1. SnC in Fm-3m, Ga substituting for Sn, 1 in 16: DFT (PBE) energy of substitution 0.1 eV
2. alpha-quartz beryllium fluoride in P3₁21: DFT (r2SCAN) (remark: doubtful: two programs disagree under PBEsol) a 4.669 Å [observed: a = 4.739, c = 5.188 Å (single crystal, 100 K, single-crystal X-ray diffraction)]
3. Zr₃Co₂Ni₂Si₅ in Pmm2, Ru-for-Co substitution (next to 6 Si and 2 Zr), 1 of 4 replaced: PBE+rVV10L (remark: doubtful: it includes the strain energy of another functional's geometry) energy of substitution 0.0 eV
4. Zn₄TeSe₃ in P4̄3m, neutral Zn on the Se site, 32-atom host supercell, chemical potentials taken from the elemental phases: DFT (PBE) defect formation energy 3.1 eV
5. CSi₂ (100) in Imm2, 4.8-Å-thick slab: non-SCC DFTB (tight binding) surface formation energy 1.7 J/m²
6. Pd₂Se₃S in Pc, As-for-Se substitution (site 2 of 3), dopant: As, 8.33%: rev-vdW-DF2 a 6.159 Å, unit-cell parameter b 6.127 Å, lattice constant c 6.152 Å, mean distance between the dopant and its 3 nearest neighbours 2.500 Å, volume change per atom -7.087 %
7. MoTi in Pm3̄m, neutral Ti on the Mo site, 32-site supercell: DFT (PBEsol) average outward displacement of the defect's nearest neighbors 0.040 Å, greatest distance moved by any host atom 0.055 Å
8. SrCaPBr (110) in P4/mmm, 6.1-Å-thick slab: hybrid DFT (HSE06) VBM depth below vacuum 3.9 eV
9. InAlO3 in C2/m: MACE-MPA-0 (machine-learned potential) highest phonon frequency at q = 0 for the cell used in the calculation 741.1 cm-1
10. fluorite-type cobalt disilicide (110) in Fm3̄m, 11.4-Å-thick slab: DFT (PBE) electronic density of states near the Fermi level (within about 0.2 eV) 0.477 states/eV per atom
11. HfTa₂Nb₃N₆ in Cm: DFT (PBE) electronic density of states near the Fermi level (within about 0.4 eV) 0.310 states/eV per atom
12. L10 TiGa in P4/mmm, neutral O in an interstitial position, gallium-rich, 32 atoms/cell: SevenNet-0 (machine-learned potential) defect formation energy -3.0 eV